Simulation summary

Compound & Space group & System & Method & Remark & Result & measured \\
\hline
ordered NiGe$_{0.5}$Si$_{0.5}$ & P2$_{1}$/m, no. 11 & - & DFT-PBE & - & lowest optical phonon at the zone centre (negative if imaginary) 132.5 cm⁻¹ & - \\
orthorhombic PtSi & Pnma & - & DFT-r2SCAN & - & density of states within about 0.4 eV of the Fermi level 0.220 states/eV per atom & - \\
In$_{2}$Ga$_{2}$Te$_{3}$Se & - & 2D sheet & DFT-PBEsol & - & mean in-plane Young's modulus of the sheet 51.57 N/m; energy of mixing from InGaSe2 and InGaTe2 as such sheets -3.112 meV/atom & - \\
C2/c FeSiO$_{3}$ clinopyroxene & - & (001) facet, 9.9 Å thick layer & r2SCAN+rVV10 & doubtful: it includes the strain energy of another functional's geometry & surface energy 1.60 J/m² & - \\
anti-CdI2-type Ta$_{2}$C & - & phosphorus on the carbon site, site fraction 1/9 & DFT-r2SCAN & - & substitution energy 2.02 eV & - \\
TaWMo & Amm2, no. 38 & (010) facet, 6.8 Å thick layer & WC & doubtful & density of states within about 0.2 eV of the Fermi level 0.999 states/eV per atom & - \\
Ba$_{2}$Pd$_{4}$BiAs$_{3}$ & I4mm, no. 107 & - & SevenNet-0 (machine-learned potential) & - & shear modulus (Hill average) 10.59 GPa; Young's modulus (Hill average) 28.84 GPa; highest zone-centre vibration of the computed cell 201.2 cm⁻¹; energy of mixing from BaPd2As2 and BaPd2Bi2 in the P4/mmm structure 19.27 meV/atom; Poisson's ratio (Hill average) 0.362 & - \\
ScTaN$_{2}$O & Cmmm, no. 65 & - & DFT-PBE & - & bulk modulus 150 GPa & - \\
ordered Mg$_{0.25}$Zn$_{0.75}$O & Cm, no. 8 & - & DFT-PBEsol & - & lattice constant a 11.80 Å; lattice constant b 3.255 Å; lattice constant c 5.609 Å; density 4.980 g/cm³; mean distance to the nearest neighbour 1.969 Å; β of the conventional cell 118.4 ° & - \\
thortveitite-type Mn$_{2}$V$_{2}$O$_{7}$ & - & - & DFT-PBE & - & lattice constant a 6.414 Å; lattice constant b 8.762 Å; lattice constant c 5.061 Å; β of the conventional cell 102.3 ° & a = 6.713, b = 8.725, c = 4.969 Å (beta, monoclinic, diffraction, on the paper's own axes) \\
CoNiSi$_{4}$ & R$\bar{3}$m, no. 166 & iridium on the nickel site, site fraction 1/4 & DFT-PBE & doubtful: it includes the strain energy of another functional's geometry & substitution energy -0.05 eV & - \\
Si$_{2}$CGe & R3m, no. 160 & (11$\bar{2}$0) facet, 5.0 Å thick layer & DFT-PBEsol & - & work function 4.89 eV & - \\
MoSeTe & R3m, no. 160 & - & HSE06@PBE & - & computed smallest direct gap 1.840 eV & - \\
NbW2O8 & Amm2 & - & DFT-PBE & - & density of states within about 0.4 eV of the Fermi level 0.171 states/eV per atom & - \\
Ti & - & (10-10) film, about 13 Å thick, with Al for the outermost Ti & DFT-r2SCAN & - & work function 4.73 eV & - \\
MgZnO2 & C2/m & (010) surface, 4.5 Å film & vdW-DF-cx & - & ionization potential 4.04 eV & - \\
As$_{2}$Se$_{3}$ & C2/m, no. 12 & 2D sheet, 2L & PBE+D3(BJ) & - & mean distance to the nearest neighbour 2.527 Å; height between the outermost atoms 12.42 Å; mean spacing of the layers 6.617 Å & - \\
ordered CdSe$_{0.6}$Te$_{0.4}$ & Imm2, no. 44 & - & PET-OMat-S+D3(BJ) (machine-learned potential) & - & volume 30.9 Å³ per atom & - \\
Al$_{5}$GaN$_{6}$ & P31m, no. 157 & (10$\bar{1}$0) facet, 14.1 Å thick layer & DFT (LDA) & - & electron affinity 3.05 eV & - \\
ZnTlGaO$_{4}$ & R3m, no. 160 & - & WC & - & computed widest gap near the Fermi level 0.235 eV; computed gap between filled and empty levels 0.235 eV & - \\
GeYSbTe$_{4}$ & - & phosphorus on the tellurium site (next to 3 Ge and 3 Sb) in a sheet, site fraction 1/16 & DFT (LDA) & doubtful & computed widest gap near the Fermi level 0.661 eV & - \\
CoIr$_{2}$Si$_{6}$ & P$\bar{3}$m1, no. 164 & gallium on the silicon site (next to 4 Ir and 6 Si), site fraction 1/24 & DFT-PBE & - & substitution energy 0.34 eV & - \\
Ba$_{4}$ZrSnTi$_{2}$O$_{12}$ & Pmm2, no. 25 & - & DFT-r2SCAN & doubtful: it includes the strain energy of another functional's geometry & formation energy -3.24 eV per atom & - \\
hexagonal La$_{2}$O$_{3}$ & - & (0001) facet, 12.1 Å thick layer & DFT (LDA) & - & ionization potential 5.81 eV & - \\
NaLiMo2O6 & R32 & - & PET-MAD-S 1.6 (machine-learned potential) & - & bulk modulus 134 GPa & - \\
InGaAlAs$_{3}$ & P3m1, no. 156 & (11$\bar{2}$0) facet, 8.3 Å thick layer & HSE06@PBE & - & computed smallest direct gap 1.898 eV & - \\
CoCu & P$\bar{6}$m2, no. 187 & (11$\bar{2}$0) facet, 7.5 Å thick layer & DFT-PBE & - & work function 4.43 eV & - \\
GeSSe & P2/m & sheet, 3 layers & DFT-PBEsol & - & work function 5.72 eV & - \\
InN & - & - & DFT-HSE06 & - & computed smallest direct gap 0.729 eV & band gap 0.7 eV (wurtzite, 298 K, approximate) \\
RbMnSb & P4/nmm, no. 129 & neutral hydrogen interstitial defect, -1.5% biaxial epitaxial strain on (001) (ordered-phase indexing), 24-atom simulation cell & r2SCAN+rVV10 & - & net spin moment of the cell 1 μB; largest spin moment on one atom 4.109 μB & - \\
ordered Sn$_{0.5}$Si$_{0.5}$O$_{2}$ & C2, no. 5 & - & revPBE & - & computed band gap 2.47 eV & - \\
MnP-type NiSi & - & (100) facet, 10.3 Å thick layer & DFT-PBEsol & - & mean distance to the nearest neighbour 2.263 Å; distance between the film's outermost nuclei 9.329 Å; shortest distance between two atoms 2.225 Å & - \\